First-principles data

DFT (r2SCAN) gives Al1 Cu1 Ir1 Pt1 (Pmmm, orthorhombic) a DOS near EF (about ±0.2 eV) of 0.397 states/eV per atom and an average Fermi velocity of 4.323 10⁵ m/s.
r²SCAN+SOC predicts that C1 Ta2 Zr1 (Cmmm, orthorhombic) (+1% isotropic strain within the (001) plane) has a DOS near EF (about ±0.2 eV) of 0.564 states/eV per atom, an average Fermi velocity of 3.603 10⁵ m/s, an energy relative to the unstrained structure of 4.388 meV/atom and an average in-plane normal stress (+ tensile, − compressive) of 4.254 GPa.
DFT (r2SCAN) gives gupeiite (Fe₃Si) (-2.4% axial strain along [001] at fixed cross-section) a DOS near EF (about ±0.2 eV) of 0.700 states/eV per atom, an average Fermi velocity of 4.129 10⁵ m/s, a spin polarisation in the vicinity of the Fermi level of -38.53 %, a max. atomic spin moment ms of 2.640 Bohr magnetons and an axial stress under uniaxial loading (tensile positive) of -5.401 GPa. Experimentally, unstrained Fe3Si (Fm-3m) has an ordered moment of 1.2 μB (for Fe).
hybrid DFT (HSE06) gives Co1 V1 (Pm-3m, cubic) a DOS near EF (about ±0.2 eV) of 0.231 states/eV per atom, a spin polarisation in the vicinity of the Fermi level of 65.21 % and a max. atomic spin moment ms of 1.853 Bohr magnetons.